{"formula": "defect stannite HgIn2Te4", "measured": "bulk modulus 29.9 GPa (defect stannite, single crystal, ultrasonic pulse superposition)", "xc": "B3LYP", "bulk modulus [GPa]": 21}
{"formula": "B6O", "sg": "R-3m", "xc": "BEEF-vdW", "elastic stiffness c33 [GPa]": 463, "elastic stiffness c44 [GPa]": 179, "elastic stiffness c66 [GPa]": 233}
{"formula": "Li2In2GeSe6", "sg": "Cc", "measured": "volume 25.68 Å³/atom (296 K, diffraction)", "xc": "SCAN", "mean atomic volume [Å³ per atom]": 26}
{"formula": "Cr3C2", "sg": "Pnma", "measured": "bulk modulus 292 GPa (powder, synchrotron XRD in a diamond anvil cell to 44.5 GPa)", "xc": "DFT (LDA)", "bulk modulus [GPa]": 370}
{"formula": "orthorhombic perovskite TbScO3", "measured": "a = 5.729, b = 7.917, c = 5.465 Å (diffraction, on the paper's own axes)", "xc": "rVV10", "lattice constant a [angstrom]": 5.787, "unit cell dimension b [angstrom]": 7.980, "c lattice constant [angstrom]": 5.493}
{"formula": "hexagonal CrSi2", "measured": "band gap 0.35 eV (C40 hexagonal, indirect)", "xc": "DFT (r2SCAN)", "theoretical E_gap [eV]": 0.6}
{"formula": "hP12-WB2", "sg": "P63/mmc", "xc": "r²SCAN+D3", "heat of formation [eV atom⁻¹]": -0.4}
{"formula": "scheelite-type PbWO4", "sg": "I41/a", "xc": "optB88-vdW", "polycrystalline shear modulus G [GPa]": 26.5, "orientation-averaged Young's modulus [GPa]": 71.0, "Poisson coefficient ν in the isotropic approximation": 0.338, "elastic stiffness c11 [GPa]": 112, "elastic stiffness c12 [GPa]": 68.5, "elastic stiffness c13 [GPa]": 52.4}